First-principles data

PBEsol predicts that tetragonal Ga$_2$PN (#115) has a volume of 15.4 Å³/atom.
SevenNet-l3i5 (machine-learned potential) predicts that orthorhombic Ba$_2$CaHfZr$_2$O$_9$ (#38) has a volume of 14.9 Å³/atom.
PBE+D3(BJ) gives monoclinic BiSb$_5$Te$_9$ (#8) a volume of 31.8 Å³/atom.
PET-MAD-S 1.6 (machine-learned potential) predicts that CuPt-ordered Ga2AsSb (R3m) has a volume of 25.8 Å³/atom.
r²SCAN+D3(BJ) gives monoclinic ordered Hf$_{0.75}$Ti$_{0.25}$S$_2$ (#10) a volume of 21.4 Å³/atom.
PBEsol gives monoclinic Ag-Pt-Au compound AgPt$_3$Au$_2$ (#5) a volume of 15.9 Å³/atom.
PBE+D3(BJ) gives monoclinic Sn$_2$Pt$_2$S$_7$Se (#8) a volume of 21.0 Å³/atom.
When AlN (P63mc) is measured, the volume is 10.43 Å³/atom (diffraction). MEAM (force field) predicts that cubic AlN (aluminium nitride) (#225) has a volume of 8.6 Å³/atom.